Simulation summary

Formula & Space group & Case & Theory & Remark & Result & expt. \\
\hline
Ba2LaFeO6 & Fm-3m & - & r2SCAN & not the ground state & total magnetic moment per atom 0.30 Bohr magnetons per atom & - \\
vanadium(IV) sulfide & No. 166 & - & optB86b-vdW & - & total magnetic moment per atom 0.00 Bohr magnetons per atom & - \\
AsTeF & No. 186 & - & r2SCAN & - & formation energy -0.82 eV per atom & - \\
Ta4BN & No. 119 & - & PBEsol & - & ab-plane ρ × λ 10.72 10⁻¹⁶ Ω m²; ρλ product along [001] 31.55 10⁻¹⁶ Ω m²; Poisson's ratio (Hill) 0.377; polycrystalline P-wave velocity 4.476 km/s; aggregate shear-wave velocity VS 1.989 km/s; θD^el 277.9 K & - \\
zinc monoxide & No. 216 & - & AFQMC & - & bulk elastic modulus 149 GPa & ZnO (zincite, P63mc): bulk modulus 143.5 GPa (single crystal, 298 K, adiabatic) \\
ScAgCd2 & Fm-3m & - & SevenNet-l3i5 (machine-learned potential) & - & atomic volume 20.3 Å3/atom & - \\
K2Fr2BrCl3 & No. 6 & - & PBEsol & - & εs 6.2 & - \\
Cd2RbBO3BrCl & No. 146 & - & GAM & - & effective mass of electrons 0.47 m0 & - \\
Zn7Se4S2Te & No. 8 & +1.8% shear, axes [001] and [010] & LDA & - & calculated VBM–CBM gap 0.79 eV & - \\
thorium nitride fluoride & No. 166 & (0001)-plane biaxial strain: +1.5% & DD-RSH-CAM & - & calculated VBM–CBM gap 4.26 eV & unstrained ThNF (R-3m): band gap 3.0 eV (approximate experimental value) \\
Pt4Sc4GdLaMg2 & No. 12 & - & MACE-MPA-0 (machine-learned potential) & - & modulus of rigidity (Hill average) 28.82 GPa; VRH-averaged elastic modulus E 75.91 GPa; highest zone-center phonon frequency of the computed cell 267.9 cm^-1; mixing energy relative to MgLaSc2Pt2 and MgGdSc2Pt2 in the P-3m1 structure 1.689 meV per atom; Poisson's ratio (Hill) 0.317; polycrystalline P-wave velocity 3.587 km/s & - \\
tungsten digermanide & No. 139 & (001)-plane biaxial strain: -1% & SevenNet-l3i5 (machine-learned potential) & - & min. optical phonon freq. at Γ (imag. as negative) 131.9 cm^-1 & - \\
Na2YScSeS3 & Pm & - & RS-DDH & - & calculated VBM–CBM gap 3.10 eV & - \\
InLiCs2Cl6 & No. 164 & - & r2SCAN+SOC & - & calculated VBM–CBM gap 4.25 eV & - \\
Sr2AsI & No. 166 & uniaxial strain ∥ [1-100]: -1.5% & CHGNet 0.3.0+D3(BJ) (machine-learned potential) & - & min. optical phonon freq. at Γ (imag. as negative) 71.18 cm^-1 & - \\
NiZrSi2 & No. 129 & - & r2SCAN+SOC & - & atomic volume 15.2 Å3/atom & - \\
Sr2IrGaN & P4/mmm & - & r2SCAN+SOC & - & electronic density of states near the Fermi level (within about 0.2 eV) 0.564 states/eV per atom & - \\
Na2KSbSe3S & No. 8 & - & r2SCAN & - & effective mass of electrons 0.80 m0 & - \\
alpha-oxygen & No. 12 & P = 1.5 GPa & LDA & - & largest on-site spin moment 1.000 μ_B & - \\
Co2PdAl3 & P4/mmm & - & PBEsol & - & min. optical phonon freq. at Γ (imag. as negative) 103.3 cm^-1 & - \\
AgLaSSe & No. 166 & - & r2SCAN & without LO-TO splitting & highest phonon wavenumber at q = 0 (without LO–TO splitting) 267 cm^-1 & - \\
MoSSe & Cm & +0.75% biaxial strain in the (100) plane & GFN1-xTB (tight binding) & doubtful: it relaxed to a cell whose proportions differ from the given one's by over 8% & calculated minimum vertical band gap 1.233 eV & - \\
AgScSrS3 & No. 63 & - & r2SCAN & - & εs 28.3 & - \\
V2Ba2Se2OF2 & No. 139 & - & MACE-MPA-0 (machine-learned potential) & not the ground state & bulk elastic modulus 83 GPa & - \\